tetragonal In3Os in P42/mnm, tetragonal
functional: HSE06
remark: without LO-TO splitting
top zone-centre optical mode: 234 cm⁻¹

La4Zn4SiGe3 in C2
functional: HSE12
density of states within about 0.4 eV of the Fermi energy: 0.342 states/eV per atom

cubic PdPt7 in Fm-3m, cubic, biaxially strained by +1.5% in the (001) plane
functional: EAM (force field)
E(ε) − E(0): 4.571 meV/atom
avg. in-plane stress (+ = tension): 3.121 GPa

O in Cmcm
functional: HSE06+D3
cell length a: 7.701 angstrom
b-axis length: 4.277 angstrom
c-axis length: 2.998 angstrom
ρ: 2.152 g/cc
experimental value: O (solid): density = 1.568 g/cm³ (0 K)

monoclinic NiCoZr2Si2 in C2/m, monoclinic
functional: PET-OMat-S (machine-learned potential)
B0: 158 GPa

monoclinic Co8BC3 in C2/m, monoclinic, ferromagnetic
functional: SCAN+rVV10
remark: doubtful: it includes the strain energy of another functional's geometry
heat of formation: 0.19 eV/atom

Al2ZnO4 spinel in Fd-3m, cubic, biaxially strained by +3.6% in the (111) plane
functional: HSE06
computed band gap: 5.16 eV

cubic SnTe in Pm-3m, cubic, at 4 GPa
functional: HSEsol
volume: 25.7 Å3/atom
experimental value: SnTe (Fm-3m) at ambient pressure: volume = 31.11 Å³/atom (diffraction)

hexagonal Fe3Mo in P63/mmc, hexagonal
functional: EAM (force field)
volume: 12.6 Å3/atom

monoclinic SnNi6Sr2 in C2/m, monoclinic, +1% [100] uniaxial strain
functional: optB86b-vdW
density of states within about 0.2 eV of the Fermi energy: 0.910 states/eV per atom

rhombohedral Sc2MgS4 in R-3m, rhombohedral, cell parameters taken from MgAl2S4
functional: rev-vdW-DF2
computed band gap: 1.42 eV
experimental value: unstrained Sc2MgS4 (Fd-3m): band gap = 3.0 eV (powder, 300 K, optical)

monoclinic ordered In0.625Ga0.375As in C2/m, monoclinic, cell parameters taken from In5Ga3Sb8
functional: BEEF-vdW
density of states within about 0.4 eV of the Fermi energy: 0.479 states/eV per atom